Computed values

r2SCAN+rVV10 predicts that cubic TiMg6O8 (space group Fm-3m, cubic) has a highest vibration at Γ, without the longitudinal shift of 672 cm⁻¹, a scattering efficiency of the strongest Raman line between 700 and 1400 cm⁻¹ of 0.0 10⁻⁹ per cm and steradian and a scattering efficiency of all the Raman lines between 700 and 1400 cm⁻¹, longitudinal ones aside of 0.0 10⁻⁹ per cm and steradian.
DFT (r2SCAN) predicts that orthorhombic PtHo (space group Cmcm, orthorhombic) has a phonon-limited resistivity at 300 K of 14.3 μΩ cm.
DFT (PBEsol) gives hexagonal Ga3CuTi5 (space group P63/mcm, hexagonal) a volume of 15.2 Å³/atom.
DFT (r2SCAN) gives the trigonal ZnLi6Ge2(01-13) surface (space group P3m1, trigonal) a surface energy of 0.62 J/m2.
r2SCAN+rVV10 predicts that Zr3HgO (space group Pm-3m) has a density of 9.18 g/cm³, an energy above competing phases of 86 meV/atom, a cohesive energy of 5.54 eV/atom and a states at Fermi level of 0.65 per eV per atom.
hybrid DFT (HSE06) predicts that orthorhombic CaSrGe (space group Pnma, orthorhombic) has a complexity factor of the holes in HSE06 of 4.1, a hole mass in HSE06, in the lightest direction of 0.25 mₑ, a hole mass in HSE06, in the heaviest direction of 3.91 mₑ, a least vertical distance from the holes' band to the next, near its edge, in HSE06 of 0.08 eV, an assured complexity factor of the holes in HSE06 of 4.1 and an assured density-of-states mass of the holes in HSE06 of 1.27 mₑ.
hybrid DFT (HSE06) gives LaMoO4 (space group C2/c) a theoretical least direct gap of 1.44 eV and a theoretical band gap with spin-orbit coupling of 1.43 eV.
DFT (r2SCAN) gives CaCu5-type Fe5Y a ratio of the second-greatest to the greatest of the three principal plasma energies of 0.96, a share of sunlight that a flat surface absorbs of 41 %, a transmittance of daylight through a film 200 nm thick of 0.00 %, a plasmonic quality −ε1/ε2 at 555 nm of 0.08, a reflectance at 555 nm of 53 % and a contrast of the reflectance between polarisations at 555 nm of 0 points.
r2SCAN+rVV10 gives rhombohedral Sn3Se4 (space group R-3m, rhombohedral) a shear modulus of 14 GPa and a Young's modulus of 38 GPa.
DFT (r2SCAN) predicts that Zr4CoGa (space group P4/mcc) has a density of 7.02 g/cm³, an energy above competing phases of 51 meV/atom, a cohesive energy of 5.37 eV/atom and a states at Fermi level of 1.02 per eV per atom.
DFT (r2SCAN) gives UMg3Ir4 (space group P4/mmm) a density of 13.95 g/cm³, an energy above competing phases of -22 meV/atom, a cohesive energy of 5.42 eV/atom and a states at Fermi level of 0.35 per eV per atom.
hybrid DFT (HSE06) gives RbAlS3 (space group Cc) a theoretical least direct gap of 3.65 eV.
hybrid DFT (HSE06) gives monoclinic SnCu2SeS2 (space group Cc, monoclinic) a theoretical least direct gap of 0.74 eV, a density of 5.03 g/cm³ and an energy above competing phases of -6 meV/atom.
DFT (PBEsol) gives orthorhombic ZnCa3 (space group Cmcm, orthorhombic) (wavelength: 555, thickness: 10) a yellowness b* of 5, a chroma C* of 5, a share of sunlight that a flat surface absorbs of 27 %, a transmittance of daylight through a film 10 nm thick of 56.2 %, a width of the hyperbolic range of photon energy of 0.00 eV and a contrast of the reflectance between polarisations at 555 nm of 10 points.
DFT (r2SCAN) gives defect chalcopyrite Ga2HgS4 a bulk modulus of 44 GPa. In experiments on Ga2HgS4 (I-4), the bulk modulus is 48.4 GPa (powder, high-pressure XRD in methanol-ethanol).
DFT (PBEsol) gives cubic TaO (space group Pm-3m, cubic) an energy of formation of -2.07 eV/atom.
DFT (r2SCAN) gives orthorhombic Tl9Ir4Er11 (space group Cmmm, orthorhombic) an energy of formation of -0.64 eV/atom.
DFT (r2SCAN) gives the monoclinic AgPtBa6(001) surface (space group C2, monoclinic) a work function of 2.39 eV.
r2SCAN+rVV10, with independent particles gives Ti5NbC3 (space group C2/m) a film's extinction coefficient k at 365 nm of 2.27 and a film's refractive index n at 365 nm of 2.79.
DFT (r2SCAN) gives Sc3HfN4 (space group Cmmm) a root-mean-square Fermi velocity of 9.02 10⁵ m/s, a plasma frequency along a of 5.29 eV, a plasma frequency along b of 5.08 eV and a plasma frequency along c of 5.33 eV.
linear response in r2SCAN predicts that hexagonal V3Ta2Si (space group P63/mmc, hexagonal) has an electron-phonon coupling λ in r2SCAN of 0.81.
DFT (r2SCAN) predicts that LuAsO4 (space group I41/amd) has an energy of formation of -2.56 eV/atom.
r2SCAN+rVV10 gives the orthorhombic Sc2SbS(101) surface (space group Pnma, orthorhombic) a work function of 3.75 eV.
DFT (r2SCAN) predicts that trigonal Fe5Tc (space group P-3m1, trigonal) has a bulk modulus of 188 GPa.
DFT (r2SCAN) predicts that orthorhombic Nb2Ti3B6 (space group Cmmm, orthorhombic) has a shear modulus of 213 GPa and a Young's modulus of 497 GPa.
DFT (r2SCAN) gives the tetragonal NiSmSb2(101) surface (space group P4/nmm, tetragonal) (spin polarisation off) a surface energy of 0.81 J/m2.
PBEsol, on the structure from HSEsol predicts that sulvanite NbCu3Se4 has an electronic permittivity in PBEsol of 7.47.
r2SCAN+U gives VCrO4-III a lowest optical vibration at Γ of 168 cm⁻¹.
r2SCAN+U gives Li2NiO2 (space group P-3m1) a net moment of 0.00 μB/atom.
hybrid DFT (HSE06) predicts that rhombohedral Mg3Li2Si2 (space group R3m, rhombohedral) has a net moment of 0.00 μB/atom.
DFT (r2SCAN) predicts that Zr6CoSb2 (space group P-62m) has a theoretical band gap of 0.00 eV.
HSEsol predicts that monoclinic Nb2NaKO6 (space group Pm, monoclinic) has a volume of 12.3 Å³/atom.